First-principles data

compound & symmetry & system & theory & remark & result & observed \\
\hline
LuMn2Ge2 & I4/mmm & - & DFT (PBEsol) & - & formation energy -0.48 eV/atom & - \\
ordered RhAl₁.₅In₁.₅ & Pmc2₁, orthorhombic & at 6 GPa & r2SCAN meta-GGA & - & volume 17.4 Å³/atom & - \\
DyNi₂Pb & Fm3̄m, cubic & - & r2SCAN meta-GGA & - & density of states within about 0.2 eV of the Fermi level 2.261 states/eV per atom; mean Fermi velocity 1.225 10⁵ m/s; spin polarisation near the Fermi level -71.22 %; largest spin moment on one atom 4.761 μB & - \\
BiNiO₃ & R3c, rhombohedral & +2% uniaxial strain along [0001], other dimensions held & HSE06 hybrid DFT & - & calculated band gap 0.00 eV & unstrained BiNiO3 (triclinic distorted perovskite, P-1): band gap = 1.1 eV (powder, soft X-ray emission and absorption) \\
Rb₂SiAsP & Ima2, orthorhombic & - & HSE12s & - & calculated band gap 1.75 eV & - \\
GeSc₂Te₄ & I4̄m2, tetragonal & - & SevenNet-l3i5 (machine-learned potential) & doubtful: it includes the strain energy of another functional's geometry & energy relative to the R3m structure 44.02 meV/atom & - \\
YS & P63/mmc & started as NiAs type & r2SCAN meta-GGA & - & density of states within about 0.2 eV of the Fermi level 0.493 states/eV per atom; mean Fermi velocity 5.099 10⁵ m/s; energy relative to the rocksalt structure 123.2 meV/atom & - \\
KPH & P1 & -1.5% uniaxial strain along [100] & GW (G0W0@r2SCAN) & - & calculated band gap 3.60 eV & - \\
ZrNbFe₂P₂ & Pmn2₁, orthorhombic & - & mTASK & - & calculated band gap 0.00 eV & - \\
Hf₄NbFe₅ & P4/mmm, tetragonal & spins ferromagnetic & DFT (PBEsol) & - & formation energy -0.31 eV/atom & - \\
NbMo₂S₄Se₂ & P3m1, trigonal & - & vdW-DF2 & doubtful: it includes the strain energy of another functional's geometry & formation energy -0.81 eV/atom & - \\
AgSi₂AsP₂ & Cc, monoclinic & - & r2SCAN meta-GGA & - & mean electron effective mass 0.28 m_e & - \\